DFT results

- Au₂MoO₄(CO₂) (space group I4̄2m, tetragonal): r2SCAN+rVV10 formation energy -1.11 eV/atom
- (001) LiSrCuSnSe₄ surface (space group I4̄, tetragonal): r2SCAN+rVV10 (remark: perhaps lowered by a distortion) surface energy 0.67 J/m2
- Mn₄Zn₄Ga (space group I4/mmm, tetragonal): r²SCAN formation energy -0.11 eV/atom
- (131) Mn₃GaN surface (space group Cmcm, orthorhombic): r²SCAN surface energy 1.33 J/m2
- (021) InSn₂As surface (space group Pmmn, orthorhombic): r2SCAN+rVV10 work function 4.53 eV
- BN (space group Pbam, orthorhombic): HSE06+D3 calculated least direct gap 7.89 eV, density 3.51 g/cm³, energy above competing phases 87 meV/atom [lab value: BN (cubic (β), F-43m): density 3480 kg/m³; BN (hexagonal (layered), P63/mmc): smallest direct gap 6.42 eV (film, 300 K, photocurrent excitation spectroscopy)]
- Cu₃TaO₄ (space group I4̄, tetragonal): r²SCAN formation energy -1.60 eV/atom
- GaCrMoTe₄ (space group R3m, rhombohedral): r²SCAN volume 25.9 Å³/atom
- CsFeO₂ (space group Ima2, orthorhombic): the RPA on the spins' coupling (on r2SCAN+U's orbitals) lead of parallel spins by the RPA -345 meV per magnetic atom
- (101) ScFe₂Ir₄Zn surface (space group P4/mmm, tetragonal): r²SCAN work function 4.23 eV
- Sn5Ge4 (space group P3): r²SCAN formation energy 0.06 eV/atom
- Y₃Fe₂Si₃ (space group Cmcm, orthorhombic): r²SCAN density 5.09 g/cm³, energy above competing phases 39 meV/atom, cohesive energy 5.10 eV/atom, states at Fermi level 0.38 per eV per atom
- ZrNb₃Fe₈ (space group P4̄m2, tetragonal): r²SCAN lead of parallel spins over the best other order 48 meV per magnetic atom
- MgZr₂NbO₃N₃ (space group R3, rhombohedral): r²SCAN bulk modulus 185 GPa
- CrSbS₃ (space group Pnma, orthorhombic): HSE calculated least direct gap 2.16 eV
- Sr₂Au₂BiAs (space group Pmma, orthorhombic): r2SCAN+rVV10 shear modulus 32 GPa, Young's modulus 80 GPa